| Compound | Space group | System | Theory | Result | measured |
|---|---|---|---|---|---|
| Ga6PAs2Sb3 | #6 | - | PBE | formation energy -0.23 eV/atom | - |
| magnesium oxide (MgO) | #225 | -1.2% biaxial strain in the (111) plane | PBE | volume 9.4 Å³/atom | unstrained MgO (Fm-3m): volume = 9.34 Å³/atom (diffraction) |
| Ta3WC4 | #15 | -0.8% uniaxial strain along [100] | LDA | density of states within about 0.4 eV of the Fermi level 0.319 states/eV per atom; energy relative to the unstrained cell 1.119 meV/atom; uniaxial stress, positive in tension -4.259 GPa | - |
| face-centered cubic palladium | - | - | PBE | elastic constant C44 73.46 GPa; Poisson's ratio (Hill average) 0.366; longitudinal speed of sound in a polycrystal 4.505 km/s; transverse speed of sound in a polycrystal 2.068 km/s; elastic Debye temperature 278.4 K | C44 = 71.73 GPa (single crystal, 300 K), Poisson's ratio = 0.3893 (cubic, 298 K), longitudinal speed of sound = 4540 m/s, or 4.54 km/s (fcc, 293 K), transverse speed of sound = 1900 m/s (fcc), Debye temperature = 274 K (compiled low-temperature limit) |
| HgCd3Zn3Se7 | R3m | - | PBEsol | volume 25.6 Å³/atom | - |
| SnGe | #186 | +1.2% biaxial strain in the (11-20) plane | PET-OMAD-S (machine-learned potential) | volume 29.0 Å³/atom | - |
| ThAu2 | #191 | - | PBEsol | density of states within about 0.2 eV of the Fermi level 0.606 states/eV per atom; mean Fermi velocity 4.846 10⁵ m/s | - |
| Pr3CdC | #221 | - | PBE+D4+U | magnetic moment 1.36 μB/atom | - |